Computed values

At the r2SCAN+D3(BJ) level, Bi7AsS12 (Pm) (remark: doubtful: the cell and its end members may not have kept one structure) shows an E$_{mix}$ (ref. As$_{2}$S$_{3}$ and Bi$_{2}$S$_{3}$, both Pnma) of 12.93 meV per atom.
According to r2SCAN, cubic Laves phase TiCo$_{2}$ (+1.8% [001]/[110] shear strain) (remark: without LO-TO splitting) has a top zone-centre optical mode of 384 cm^-1.
At the HSE06 level, Bi1 O4 Sb1 (I4$_{1}$/a) (remark: without LO-TO splitting) shows a top zone-centre optical mode of 736 cm^-1. Experiment gives Bi1 O4 Sb1 (C2/c) a highest zone-centre phonon of 783 cm⁻¹ (powder, Raman).
According to HSE06, Bi2 Cd1 Ge1 (I-42d) has a V/N of 34.8 Å³/atom.
At the SevenNet-0 (machine-learned potential) level, I6 K1 La1 Tl2 (R3) shows a V/N of 50.9 Å³/atom.
At the PBEsol level, orthorhombic MgSiN$_{2}$ (Pna2$_{1}$) (-1.2% [100] uniaxial strain) shows a V/N of 10.6 Å³/atom.
According to HSE06, O3 Rb1 Ta1 (Pm-3m) has a theoretical direct gap E$_{g}$,dir of 3.870 eV.
According to AM05, Ag1 Hf1 Pd3 Zr1 (Imm2) has a N(E) within ~0.4 eV of E$_{F}$ of 0.431 states/eV per atom and an E$_{mix}$ (ref. Hf$_{2}$Pd$_{3}$Ag and Zr$_{2}$Pd$_{3}$Ag, both P4mm) of 0.558 meV per atom.
At the rVV10 level, Cl1 F1 I1 La1 (R3m) (under biaxial strain of +1.5% in the (0001) plane) shows a V/N of 28.2 Å³/atom.
According to PET-OMat-S (machine-learned potential), chalcopyrite ZnSnP2 (I-42d) (+0.8% uniaxial strain along [001]) has a lowest zone-centre optic mode frequency (negative when imaginary) of 81.33 cm^-1.
According to r2SCAN, Au1 Mo1 (Pmmn) has a V/N of 16.6 Å³/atom.
At the HISS+SOC level, Au6 Cu1 (P4/mmm) shows a N(E) within ~0.2 eV of E$_{F}$ of 0.222 states/eV per atom.
At the r2SCAN level, Ag1 Sc1 Se1 Te1 (R-3m) (P = 1.5 GPa) shows a lowest zone-centre optic mode frequency (negative when imaginary) of 57.77 cm^-1, an average high-frequency dielectric constant of 11.35 and a zero-frequency electronic refractive index (directional average) of 3.369.
According to MS1, Ge2 Mg1 (R-3m) (in the MgSi$_{2}$ lattice) has a theoretical bandgap of 0.00 eV.
According to PET-OMAD-S (machine-learned potential), SnGe6C (Cm) has a V/N of 20.7 Å³/atom.
At the SOGGA11 level, ordered GaP$_{0.5}$Sb$_{0.5}$ (C2/m) shows a formation enthalpy of -0.11 eV atom⁻¹.
According to PBEsol+D3, CsHgF (P4/nmm) (remark: doubtful: the gap is so narrow that the bands may be inverted) has an electron band mass of 0.16 mₑ.
At the r2SCAN level, Mg2 P4 Pb1 Si1 (I-4) shows a formation enthalpy of -0.37 eV atom⁻¹.
According to r2SCAN, BaZrS3 (R-3c) has a theoretical bandgap of 1.29 eV. In the lab, BaZrS3 (distorted perovskite, Pnma) shows a band gap of 1.81 eV (ceramic, 300 K, photoluminescence).
At the r2SCAN level, TiNb (Imma) (remark: doubtful) shows an intrinsic resistivity at 300 K of 68.7 micro-ohm cm. In the lab, Nb0.5Ti0.5 (alloy, Im-3m) shows a resistivity of 70 μΩ cm (300 K, arc-melted, cold rolled, annealed 70 h at 1000 C, water quenched).
According to HSE06, ordered RbKSe$_{0.25}$S$_{0.75}$ (Pm) has a V/N of 33.8 Å³/atom.
At the PBEsol level, Ni1 V2 (P-3m1) shows a N(E) within ~0.2 eV of E$_{F}$ of 1.521 states/eV per atom, an elastic stiffness c11 of 278.1 GPa, an elastic stiffness c12 of 207.8 GPa, an elastic stiffness c13 of 147.2 GPa, an elastic stiffness c33 of 342.8 GPa and an elastic stiffness c44 of 31.38 GPa.
At the LDA level, Ag1 B2 C1 Ni1 Y1 (I-4m2) shows a formation enthalpy of -0.28 eV atom⁻¹.
According to PET-OMat-S+D3(BJ) (machine-learned potential), In5PAs3Sb (R3m) has a formation enthalpy of -0.12 eV atom⁻¹.
According to r2SCAN, MgPb3SnSe5 (R3m) (remark: without LO-TO splitting) has a top zone-centre optical mode of 233 cm^-1.
According to PBEsol, P2 Sc1 Y2 Zr1 (Immm) (under biaxial strain of +1.6% in the (001) plane) has a lowest zone-centre optic mode frequency (negative when imaginary) of 118.9 cm^-1.
At the PET-MAD-S 1.6 (machine-learned potential) level, In4NPAs2 (Amm2) (remark: without LO-TO splitting) shows a top zone-centre optical mode of 445 cm^-1.
At the r2SCAN+SOC level, WTiC (P-3m1) shows a V/N of 12.6 Å³/atom.
According to r2SCAN+rVV10, ordered PtS$_{0.6}$SeTe$_{0.4}$ (P3m1) (P = 8 GPa) has a N(E) within ~0.4 eV of E$_{F}$ of 0.260 states/eV per atom.
According to HSE06, Cu1 Li1 S1 (F-43m) has a formation enthalpy of -0.88 eV atom⁻¹.
At the r2SCAN level, Ca3 O4 Zn1 (Cmmm) (-2.4% [001] uniaxial strain) shows a d$_{max}$ from Zn to its first coordination shell of 2.435 Å and an average transverse strain of 0.901 %.
At the vdW-DF3-opt1 level, Cd2 Mg1 O6 Zn3 (R3) shows a V/N of 13.1 Å³/atom.